AlN₂Y₃ in P6₃/mmc, No. 194 was studied in r2SCAN, where its elongation of the Wulff shape equals 1.41, its flatness of the Wulff polyhedron equals 1, its largest {hkl} Wulff area fraction equals 51 %, its average surface energy of the equilibrium crystal shape equals 1.241 J m-2, its formation energy E_f of 5 nm NPs equals -1.174 eV atom⁻¹ and its Wadell sphericity of the Wulff polyhedron equals 0.93.
Within r2SCAN, the carbon interstitial (Cᵢ) in CrP₂ in C2/m, No. 12 (remark: in a cell of 18 atoms) is found to have a binding energy E_b of one inserted C atom of -3.07 eV and a ΔV on adding one C atom of 14.7 Å^3.
Within r2SCAN+U, CrO₇SbY₂ in Imma, No. 74 (remark: the magnetic order is undecided) is found to have a magnetic moment per atom of 0.27 μ_B/atom. When CrO7SbY2 (pyrochlore, Cr/Sb disordered, Fd-3m) is measured, the saturation moment per atom is 0.2355 μB (powder, in a saturating field, SQUID magnetometry).
Mg₂Zr (001) in C2/m, No. 12 was studied in r2SCAN (remark: on (001), next to Mg), where its DFT-r2SCAN reaction barrier for H₂ dissociation starting from the free molecule and clean surface equals 0.343 eV, its final-state energy for H₂ dissociation onto adjacent sites (r2SCAN) equals -1.20 eV and its r2SCAN TS energy for H₂ dissociation relative to the gas-phase molecule and clean surface equals 0.34 eV.
AsLiO₃ in R3c, No. 161 was studied in HSE06, where its calculated min. direct gap equals 3.63 eV, its calculated electronic band gap E_g with SOC included equals 3.53 eV, its mass per unit volume equals 5.13 g/cm^3 and its energy relative to the most stable decomposition products equals 161 meV atom⁻¹. Measurements on AsLiO3 (C2/c) find a density of 3.66 g/cm³ (single crystal, pycnometry).
Within r2SCAN, wurtzite MgTe is found to have a mass per unit volume of 3.73 g/cm^3, an energy relative to the most stable decomposition products of -525 meV atom⁻¹ and a cohesive energy per atom of 3.05 eV atom⁻¹. As measured, MgTe (P63mc) has a density of 3.85 g/cm³ (wurtzite). As measured, MgTe (phase not stated) has a cohesive energy of 571 kJ/mol (heats of formation).
Within RPBE, Bi₂NiTi₄ (110) in I4/mcm, No. 140 (remark: on (110), O next to Ti, H to Bi and Ti) is found to have an activation barrier E_a for H₂O(ads) dissociation calculated with the RPBE functional of 0.24 eV and a DFT-RPBE transition state energy for dissociative chemisorption of H₂O of -0.08 eV.
Within HSE06, O₈Sr₂Zr₃ in C2/m, No. 12 is found to have a calculated band gap of 5.51 eV.
A chromium-on-yttrium substitution (CrY) in Mo₄O₁₅Y₂ in P2₁/c, No. 14 was studied in r2SCAN, against HSE06's band edges, where its donor ionization energy equals 3.15 eV, its acceptor transition level relative to the valence band maximum equals 4.19 eV and its distance of the deepest charge transition level from the closer band edge equals 1.65 eV.
Within HSE06, α-AgVO3 in C2/c is found to have a calculated band gap of 3.12 eV.
CuPtS2 in Pmna was studied in r2SCAN, where its mass per unit volume equals 7.33 g/cm^3, its energy relative to the most stable decomposition products equals 34 meV atom⁻¹, its cohesive energy per atom equals 4.26 eV atom⁻¹ and its electronic DOS g(E_F) equals 0.30 per eV per atom.
Within r2SCAN, Al₃₅As₃₆Sn in P3̄m1, No. 164 is found to have a K_0 of 92 GPa.